DFT results

At the PET-MAD-S 1.6 (machine-learned potential) level, GaCuTeS (Cc, No. 9) (+1% (001) biaxial strain) shows a volume of 23 Å³ per atom.
At the LDA level, Sn$_{3}$CGe$_{2}$ (P$\bar{4}$m2, No. 115) shows a theoretical band gap of 0.0 eV.
At the vdW-DF level, PbFe$_{5}$ (P4/mmm, No. 123) (spin-paired calculation) (remark: doubtful: it includes the strain energy of another functional's geometry) shows an energy relative to the ferromagnetic start of 562.9 meV per Fe atom.
At the PBEsol level, matlockite-type BaFBr (P4/nmm, No. 129) shows a volume of 24 Å³ per atom. Experiment gives it a volume of 25.20 Å³/atom (diffraction).
At the PBEsol level, Sr3Mg4La (P4/mmm) shows a density of states within about 0.2 eV of the Fermi level of 0.937 states/eV per atom.
At the r²SCAN level, ordered RuCoSi$_{0.75}$Ge$_{0.25}$ (Pm, No. 6) shows a mean distance from the Ru site to its 13 nearest neighbours of 2.656 Å.
According to PBEsol, Li$_{9}$NO$_{3}$ (Pm$\bar{3}$m, No. 221) has a hole mass (harmonic mean over directions) of 1.458 m_e, a shear modulus (Hill average) of 64.59 GPa, a Young's modulus (Hill average) of 150.0 GPa, an elastic constant C11 of 160.0 GPa and an elastic constant C12 of 30.56 GPa.
According to r²SCAN, Zr$_{2}$OF$_{5}$ (I4/mmm, No. 139) has a density of states within about 0.2 eV of the Fermi level of 0.476 states/eV per atom.
According to rVV10, In4SeS2 (R-3m) has a volume of 26 Å³ per atom.
According to PBEsol, TiRh4Zn2Ge (P4/mmm) (-2% biaxial strain in the (001) plane) has a density of states within about 0.2 eV of the Fermi level of 0.241 states/eV per atom and a mean in-plane stress, positive in tension of -2.772 GPa.
According to OFR2, Cu$_{9}$Mn$_{2}$Sb (P4/mmm, No. 123) (at a pressure of 1.5 GPa) has a volume of 13 Å³ per atom.
According to PBEsol, Ni$_{7}$Pt$_{2}$Pd$_{2}$ (C2/m, No. 12) has a density of states within about 0.4 eV of the Fermi level of 1.496 states/eV per atom, a spin polarisation near the Fermi level of -52.19 % and a largest spin moment on one atom of 0.716 μB.
According to PBEsol, ordered Hf$_{0.5}$Ti$_{1.5}$SiC$_{3}$ (P3m1, No. 156) (+0.8% uniaxial deformation along [11$\bar{2}$0]) has a volume of 13 Å³ per atom.
According to CAM-B3LYP, Tl2InBr4Cl (I4mm) has a theoretical band gap of 6.6 eV.
At the AK13 level, PbZrO3 (Amm2) (+0.75% uniaxial strain along [001]) shows an electron effective mass of 0.46 electron masses.
According to PBEsol+DMFT, MnHf$_{4}$ (Ibam, No. 72) (-0.5% (001) biaxial strain) has a largest lasting moment of a d shell in the paramagnet of 0.530 μB, a largest instantaneous moment of a d shell of 2.024 μB and a mass enhancement of the quasiparticles of 1.203.
According to SevenNet-l3i5 (machine-learned potential), C4 Fe4 U1 (No. 87) has a formation energy of -0.1 eV per atom.
At the SevenNet-l3i5 (machine-learned potential) level, Sr$_{6}$SSe$_{3}$Te$_{2}$ (C2/m, No. 12) shows a shear modulus (Hill average) of 18.26 GPa, a Young's modulus (Hill average) of 47.08 GPa, a Poisson's ratio (Hill average) of 0.289, a longitudinal speed of sound in a polycrystal of 3.734 km/s, a transverse speed of sound in a polycrystal of 2.035 km/s and an elastic Debye temperature of 210.8 K.
According to MACE-MPA-0 (machine-learned potential), Ga$_{3}$Ni$_{12}$Ru (P4/mmm, No. 123) has an elastic constant C44 of 114.6 GPa, a Poisson's ratio (Hill average) of 0.304, a longitudinal speed of sound in a polycrystal of 5.684 km/s, a transverse speed of sound in a polycrystal of 3.014 km/s and an elastic Debye temperature of 443.9 K.
At the PET-OMAD-S (machine-learned potential) level, AlInZnTe$_{4}$ (I$\bar{4}$, No. 82) shows a bulk modulus of 29 GPa.
At the LDA level, AuPb$_{2}$O$_{2}$I (R$\bar{3}$m, No. 166) shows an elastic Debye temperature of 116.5 K.
According to PET-OMAD-S (machine-learned potential), Al$_{3}$ScBN$_{5}$ (R3m, No. 160) has a volume of 10 Å³ per atom.
At the r²SCAN level, orthorhombic tridymite (silica) (C222$_{1}$, No. 20) (+2% [100] uniaxial strain, lateral dimensions fixed) shows an electron effective mass of 0.56 electron masses. In experiments on SiO2 (amorphous), the electron mass is 0.5 m_e (film, tunnelling effective mass, thermally grown thin oxide, Fowler-Nordheim tunnelling).
At the HSE06 level, Ag$_{2}$Lu (P6/mmm, No. 191) shows a volume of 21 Å³ per atom.
According to HSE06, Sn$_{3}$Ga$_{2}$Cd$_{2}$ (P$\bar{1}$, No. 2) (remark: doubtful: it includes the strain energy of another functional's geometry) has an energy relative to the P-1 order with 50% unlike pairs of -0.003 meV/atom.
According to r²SCAN+D3(BJ)-ATM, Nb8Au (I4/mmm) has a density of states within about 0.2 eV of the Fermi level of 0.844 states/eV per atom.
According to HSE06, K$_{2}$GeI$_{6}$ (I4/m, No. 87) has a theoretical band gap of 0.9 eV.
At the HSE06+D3 level, C18H4F4N4S4 (P-1) (at 2 GPa) shows a volume of 11 Å³ per atom. In experiments on C18H4F4N4S4 (P-1) at ambient pressure, the volume is 12.15 Å³/atom (93 K, diffraction).
At the PBEsol level, wurtzite magnesium telluride shows a theoretical smallest direct gap of 2.385 eV. Measurements on it find a band gap of 3.49 eV (β, wurtzite, direct).
At the rev-vdW-DF2 level, PtTa2Te6 (C2/m) (on the lattice of PtV2Te6) shows a theoretical band gap of 0.0 eV.
At the MACE-MPA-0 (machine-learned potential) level, CoSnBiSb (Pm) shows a formation energy of 0.3 eV per atom.
At the B3LYP level, ordered Mg$_{0.4}$Zn$_{0.6}$S$_{0.4}$Se$_{0.6}$ (Imm2, No. 44) shows a volume of 24 Å³ per atom.